Computed values

[DFT-PBEsol] A15 Cr₃Pt: cell length a = 4.614 Å; vs experiment: a = 4.712 Å (diffraction)
[WC] TiPtS₃Te, sheet (remark: doubtful): vacuum work function = 4.5 eV
[DFT-r2SCAN] 4H-ZnS (P63mc), (10-10) surface, 16.7 Å film: electron affinity (EA) = 3.8 eV; vs experiment: ZnS (cubic, F-43m): electron affinity = 3.9 eV (298 K)
[MEAM (force field)] hcp Y(10-10) surface, 9.3 Å thick film: surface energy = 1.6 J m⁻²
[DFT-PBEsol] Pt₂AgCu₃(010) surface (Amm2, No. 38), 5.5 Å thick film: average nearest-neighbor distance ⟨dNN⟩ = 2.597 Å, film thickness t from the outermost nuclear positions = 3.970 Å, minimum distance between any two atoms = 2.551 Å
[DFT-HSE06] SnO₂, (001) film, thickness ~8 Å, V replacing the outermost Sn atoms: ionization potential = 7.4 eV
[DFT-PBEsol] ordered NiGe₀.₅Si₀.₅(010) surface (P2₁/m, No. 11), 5.1 Å thick film: surface energy = 1.9 J m⁻²
[r2SCAN+D3(BJ)] SnPtS₄ (C2/m, No. 12), sheet, 1-layer: E_form = -0.5 eV per atom
[DFT-PBEsol] Hg2SeTe (R3m), In substituting for Hg (next to 3 Se and 1 Te), 1 in 14: cell length a = 4.487 Å, lattice parameter c = 22.02 Å, avg. dopant–NN distance (4 neighbors) = 2.709 Å, lattice volume change on a per-atom basis = 0.673 %
[revPBE] RuWO₅ (Pm, No. 6): DOS within ~0.4 eV of EF = 0.273 states/eV per atom
[DFT-PBEsol] chalcopyrite LiInTe2 (I-42d), (110) surface, 13.8 Å film: ionization potential = 5.6 eV
[LAK] rutile TiO₂ (P4₂/mnm, No. 136), -1% biaxial strain in the (001) plane: calculated largest Eg near the Fermi energy = 2.381 eV, calculated energy gap between occupied and unoccupied states = 2.381 eV; vs experiment: unstrained TiO2 (rutile, P42/mnm): band gap = 3.05 eV
[DFT-PBEsol] CoPt₃Al₆ (P3m1, No. 156), neutral cobalt-on-aluminum antisite (site 4 of 6), 30-atom host supercell: average nearest-neighbor outward relaxation at the defect site = -0.028 Å, largest displacement magnitude among host-lattice atoms = 0.074 Å
[DFT-PBE] ordered WSe₁.₅Te₀.₅ (P3m1, No. 156): calculated largest Eg near the Fermi energy = 0.857 eV, calculated energy gap between occupied and unoccupied states = 0.857 eV
[PET-MAD-S 1.6+D3(BJ) (machine-learned potential)] HfSnSe₄ (C2/m, No. 12), sheet, number of layers: 2: cleaving energy = 0.3 J m⁻²
[DFT-PBEsol] ordered Al₀.₅In₀.₅ (R-3m, No. 166), substitutional silicon impurity at the indium site, 1-in-16 replacement (remark: doubtful: the k-mesh, or the interpolation on it, may be too coarse): DOS within ~0.4 eV of EF = 0.335 states/eV per atom
[PBEsol+D3] ordered Ba₀.₅Sr₀.₅Cd₂P₂ (C2/m, No. 12) (remark: doubtful): average electron effective mass = 0.10 mₑ
[DFT-PBEsol] Sr2FeO3Cl (P4/nmm) (remark: not the ground state): largest single-site spin moment (m_max) = 3.202 Bohr magnetons; vs experiment: ordered moment = 3.93 μB (for Fe, at 4 K, by neutron diffraction, on a powder)
[PET-OMat-S (machine-learned potential)] CoPtRhCuAl₈ (Cmmm, No. 65): E_form = -0.4 eV per atom
[r2SCAN+D3(BJ)] Bi2Sb4Se6Te3 (C2/m), sheet, 2 layers: electron affinity (EA) = 4.7 eV
[DFT-PBE] M'-LuTaO₄(010) surface (P2/c, No. 13), 10.8 Å thick film: electron affinity (EA) = 3.6 eV
[MACE-MPA-0 (machine-learned potential)] ordered Si₁.₅Ge₀.₅C (I-4m2, No. 119): mean atomic volume = 13 Å³ per atom
[HSE06@PBE] zinc-blende CdSe(110) surface, 6.5 Å thick film: calculated electronic band gap = 2.3 eV; vs experiment: bulk CdSe (sphalerite, F-43m): band gap = 1.7 eV (300 K, direct)
[DFT-PBE] Ga2InPAs2 (I-4m2), (100) surface, 4.0 Å film: ionization potential = 5.0 eV
[HSE06+D3(BJ)] LaPO₄ (I4₁/amd, No. 141): calculated largest Eg near the Fermi energy = 7.188 eV, calculated energy gap between occupied and unoccupied states = 7.188 eV; vs experiment: LaPO4 (P21/c): optical gap = 8.0 eV (host exciton creation energy near 10 K)
[DFT-PBE] IrCoSi₂(001) surface (P2₁, No. 4), 13.9 Å thick film: surface energy = 1.5 J m⁻²
[DFT-HSE06] alpha-CsCl(110) surface (Pm-3m, No. 221), 14.1 Å thick film: calculated minimum direct energy gap = 5.418 eV; vs experiment: bulk CsCl (CsCl type, Pm-3m): band gap = 8.3 eV (mostly low-temperature values)
[SevenNet-0 (machine-learned potential)] HfTiTe4, neutral Te vacancy (next to 2 Hf and 1 Ti) in a sheet, 36-atom cell, from the pure elements: formation energy = 1.6 eV
[DFT-PBEsol] ordered Mg₀.₄Cd₀.₆Te (R3m, No. 160): cell length a = 4.582 Å, lattice parameter c = 55.91 Å, density = 5.017 g/cm³, average nearest-neighbor distance ⟨dNN⟩ = 2.798 Å, minimum distance between any two atoms = 2.788 Å
[DFT-PBE] ordered Ba₀.₅Sr₀.₅HfO₃ (Cmcm, No. 63): E_form = -3.4 eV per atom
[vdW-DF-C09] half-Heusler ScAuSn(110) surface, 11.3 Å thick film: calculated electronic band gap = 0.0 eV
[HSE06@PBE] ordered W₀.₅Mo₀.₅Se₀.₅Te₁.₅ (P3m1, No. 156), neutral tellurium monovacancy (site 3 of 3), 24-atom host supercell: calculated largest Eg near the Fermi energy = 0.599 eV, calculated energy gap between occupied and unoccupied states = 0.599 eV